{"compound": "S1 Se1 Zn2", "space_group": "R3m", "system": "at 3 GPa", "method": "GGA-PBEsol", "theoretical direct gap Eg,dir [eV]": 1.574}
{"compound": "wurtzite cadmium(II) selenide", "space_group": "P63mc", "system": "+0.8% biaxial strain in the (11-20) plane", "method": "PET-OMAD-S (machine-learned potential)", "volume [A^3/atom]": 28, "lab value": "unstrained CdSe (P63mc): volume 28.05 Å³/atom (diffraction)"}
{"compound": "C40 tungsten silicide", "method": "GGA-PBE", "lowest zone-centre optic mode frequency (negative when imaginary) [1/cm]": 150.5}
{"compound": "chromium(III) nitride (CrN)", "space_group": "I4/mmm", "system": "at 5 GPa", "method": "GGA-PBEsol", "volume [A^3/atom]": 8, "lab value": "CrN (Fm-3m) at ambient pressure: volume 8.92 Å³/atom (diffraction)"}
{"compound": "S1 Sn2 Te3", "space_group": "Cm", "system": "-1.5% biaxial strain in the (010) plane", "method": "r2SCAN+D3(BJ)", "density of electronic states g(E) within roughly 0.4 eV on either side of the Fermi level [states/eV per atom]": 0.363, "E_strained − E_unstrained [meV atom⁻¹]": 2.278, "average of the two in-plane principal stresses (tension taken as positive) [GPa]": -0.694}
{"compound": "stannous sulfide (SnS)", "system": "freestanding sheet, on the lattice of SnSe", "method": "r²SCAN", "remark": "doubtful: it relaxed to a cell whose proportions differ from the given one's by over 8%", "theoretical band gap Eg [eV]": 2.1}
{"compound": "Br1 P1 Sn1", "space_group": "P3m1", "system": "at 0.5 GPa", "method": "rVV10", "theoretical direct gap Eg,dir [eV]": 0.950}
{"compound": "elemental sulfur (S)", "space_group": "P3121", "system": "+0.8% biaxial strain in the (11-20) plane", "method": "PET-OMat-S+D3(BJ) (machine-learned potential)", "volume [A^3/atom]": 23, "lab value": "unstrained S (Fddd): volume 25.78 Å³/atom (diffraction)"}
{"compound": "yttrium cadmium indium oxide YCdInO4", "space_group": "R3m", "method": "GGA-PBEsol", "mh* (harmonic average over directions) [m_e]": 1.970}
{"compound": "MnFeCo3Ni3", "space_group": "P-4m2", "system": "-1% biaxial strain in the (001) plane", "method": "GGA-PBE", "density of electronic states g(E) within roughly 0.2 eV on either side of the Fermi level [states/eV per atom]": 1.098, "spin polarization near EF [%]": -26.12, "largest on-site spin moment [μB]": 2.877, "E_strained − E_unstrained [meV atom⁻¹]": 1.437, "average of the two in-plane principal stresses (tension taken as positive) [GPa]": -2.220}
{"compound": "spinel GeFe2O4", "system": "+2.4% biaxial strain in the (110) plane, other dimensions held", "method": "GGA-PBEsol", "remark": "doubtful", "E_strained − E_unstrained [meV atom⁻¹]": 14.29}
{"compound": "tin germanide SnGe", "space_group": "P63mc", "system": "-1.2% uniaxial strain along [0001]", "method": "GFN1-xTB (tight binding)", "remark": "without LO-TO splitting", "top zone-centre optical mode [1/cm]": 236}
{"compound": "SbOH", "space_group": "Fddd", "system": "at 9 GPa", "method": "AM05", "density of electronic states g(E) within roughly 0.4 eV on either side of the Fermi level [states/eV per atom]": 0.258}
{"compound": "magnesium zinc oxide Mg3ZnO4", "space_group": "P4/mmm", "method": "rigid-ion Morse (force field)", "ΔE relative to Pmmm [meV atom⁻¹]": 0.49}
{"compound": "CaMg", "space_group": "Pm-3m", "method": "LDA", "volume [A^3/atom]": 30}
{"compound": "cobalt zirconium tin hydride Co2ZrSnH6", "space_group": "Amm2", "system": "spins alternating (100) planes", "method": "GGA-PBE", "crystallographic density Dx [g/cm^3]": 6.281, "avg. NN distance rNN [Å]": 1.737}
{"compound": "gold copper oxide AuCuO", "space_group": "Cmme", "system": "at 6 GPa", "method": "LDA", "a-axis length [Å]": 5.914, "b-axis length [Å]": 7.169, "cell parameter along the c axis [Å]": 3.838, "crystallographic density Dx [g/cm^3]": 11.29, "avg. NN distance rNN [Å]": 1.864, "minimum distance from O to its nearest neighbors [Å]": 1.792}
{"compound": "rock-salt CaS", "space_group": "Fm-3m", "method": "GGA-PBEsol", "volume [A^3/atom]": 22, "lab value": "volume 23.03 Å³/atom (diffraction)"}
{"compound": "C1 Ge1 Sn2", "space_group": "P3m1", "method": "LDA", "remark": "doubtful", "density of electronic states g(E) within roughly 0.2 eV on either side of the Fermi level [states/eV per atom]": 0.215}
{"compound": "WTeO6", "space_group": "Pmma", "method": "MACE-MPA-0 (machine-learned potential)", "remark": "without LO-TO splitting", "top zone-centre optical mode [1/cm]": 935}
{"compound": "LaNi4Au", "space_group": "P-6m2", "system": "on the lattice of LaNi4Cu", "method": "r²SCAN", "density of electronic states g(E) within roughly 0.2 eV on either side of the Fermi level [states/eV per atom]": 0.719, "spin polarization near EF [%]": -55.47, "largest on-site spin moment [μB]": 0.326}
{"compound": "CuPt-type InAlP2", "system": "-4.5% biaxial strain in the (0001) plane, other dimensions held", "method": "GGA-PBE", "E_strained − E_unstrained [meV atom⁻¹]": 56.12, "average of the two in-plane principal stresses (tension taken as positive) [GPa]": -9.306}
{"compound": "yttrium scandium arsenide YScAs2", "space_group": "P4/mmm", "method": "GGA-PBEsol", "B0 [GPa]": 86}
{"compound": "BST 50/50 (BaSrTi2O6)", "space_group": "Imm2", "method": "HSE", "theoretical band gap Eg [eV]": 3.6, "lab value": "Ba0.5Sr0.5TiO3 (alloy, Pm-3m): optical gap 3.96 eV (film)"}
{"compound": "boron nitride (BN)", "space_group": "P-6m2", "system": "+1% uniaxial strain along [11-20], other dimensions held", "method": "HSE06@PBE", "theoretical direct gap Eg,dir [eV]": 5.787, "lab value": "BN (hexagonal layered, P63/mmc): smallest direct gap 6.36 eV (film, 300 K, photocurrent excitation spectroscopy)"}
{"compound": "intermetallic PdNi7", "space_group": "Pmmm", "method": "LDA", "theoretical band gap Eg [eV]": 0.0}
{"compound": "intermetallic SrCd2Ag", "space_group": "P4/mmm", "method": "PET-OMat-S (machine-learned potential)", "C44 [GPa]": 20.61, "Poisson's ratio (Voigt–Reuss–Hill average)": 0.255}
{"compound": "C2 N3 Nb2 W3", "space_group": "P-6m2", "system": "+1% biaxial strain in the (0001) plane", "method": "MACE-MPA-0 (machine-learned potential)", "E_strained − E_unstrained [meV atom⁻¹]": 3.702, "average of the two in-plane principal stresses (tension taken as positive) [GPa]": 5.493}
{"compound": "intermetallic Ni2PtPd", "space_group": "P4/mmm", "method": "GGA-PBE", "magnetic moment [Bohr magnetons per atom]": 0.5}
{"compound": "Ge1 O8 Si3", "space_group": "C2", "method": "HSE06@PBE", "theoretical band gap Eg [eV]": 6.4}
{"compound": "PbSiC2", "space_group": "P3m1", "method": "LDA", "theoretical band gap Eg [eV]": 1.3}
{"compound": "GeSi11", "space_group": "C222", "method": "r²SCAN", "theoretical band gap Eg [eV]": 0.0}